DFT results

compound, space group, case, method, result, measured
BaSrF2Cl2, "Imma, no. 74", +1.5% axial strain in the [001] direction, r2SCAN meta-GGA, a-axis length 6.005 Å; lattice parameter b 6.044 Å; c-axis length 14.40 Å; mass density 4.242 g cm⁻³; average distance from each atom to its closest neighbor 2.751 Å; shortest center-to-vertex distance in the Cl coordination polyhedron 3.180 Å, -
Ti3C2Si, P63/mmc, +1.6% biaxial strain in the (0001) plane, DFT (PBE), a-axis length 3.123 Å; c-axis length 17.57 Å; mass density 4.377 g cm⁻³; average distance from each atom to its closest neighbor 2.226 Å; shortest center-to-vertex distance in the Si coordination polyhedron 2.712 Å; distance from silicon to the furthest atom in its first coordination sphere 2.712 Å, "unstrained Ti3C2Si (P63/mmc): a = 3.074, c = 17.68 Å (diffraction), density = 4.51 g/cm³ (ceramic, bulk density, near fully dense, minor TiC and TiSi2, immersion)"
In2Ga3AlSb6, "P3m1, no. 156", -, r2SCAN meta-GGA, a-axis length 4.428 Å; c-axis length 21.95 Å; mass density 5.331 g cm⁻³; average distance from each atom to its closest neighbor 2.692 Å; shortest center-to-vertex distance in the Al coordination polyhedron 2.675 Å; distance from aluminum to the furthest atom in its first coordination sphere 2.697 Å, -
Sb4Al2P3As3, "P3m1, no. 156", 3 GPa, PBE+D3(BJ), a-axis length 3.790 Å; c-axis length 24.29 Å; mass density 4.718 g cm⁻³; average distance from each atom to its closest neighbor 2.505 Å; shortest center-to-vertex distance in the Sb coordination polyhedron 2.595 Å; distance from antimony to the furthest atom in its first coordination sphere 2.680 Å, -
elpasolite Cs2NaLaCl6, Fm-3m, -, DFT (PBEsol), a-axis length 10.91 Å; mass density 3.276 g cm⁻³; average distance from each atom to its closest neighbor 2.948 Å, "a = 10.992 Å (elpasolite (cubic K2NaAlF6 type), powder X-ray diffraction); Cs2NaLaCl6 (elpasolite, Fm-3m): density = 3.26 g/cm³ (single crystal, Ce-doped)"
graphite (C), P63/mmc, +3% biaxial strain in the (0001) plane, r2SCAN+rVV10, a-axis length 2.529 Å; c-axis length 6.707 Å; mass density 2.147 g cm⁻³; average distance from each atom to its closest neighbor 1.460 Å; shortest center-to-vertex distance in the C coordination polyhedron 1.460 Å; distance from carbon to the furthest atom in its first coordination sphere 1.460 Å, "unstrained C (graphite, P63/mmc): a = 2.461, c = 6.709 Å; unstrained C (lonsdaleite (hexagonal diamond), P63/mmc): density = 3.51 g/cm³ (calculated density)"
ZrTiSi2, "Pmmm, no. 47", 16 GPa, r2SCAN meta-GGA, a-axis length 3.697 Å; lattice parameter b 3.811 Å; c-axis length 4.144 Å; mass density 5.553 g cm⁻³; average distance from each atom to its closest neighbor 2.655 Å; shortest center-to-vertex distance in the Ti coordination polyhedron 2.655 Å, -
Mg3FeTe4, P-4m2, -, DFT-LDA, a-axis length 4.415 Å; c-axis length 12.40 Å; mass density 4.389 g cm⁻³; average distance from each atom to its closest neighbor 2.670 Å; shortest center-to-vertex distance in the Te coordination polyhedron 2.535 Å; distance from tellurium to the furthest atom in its first coordination sphere 2.771 Å, -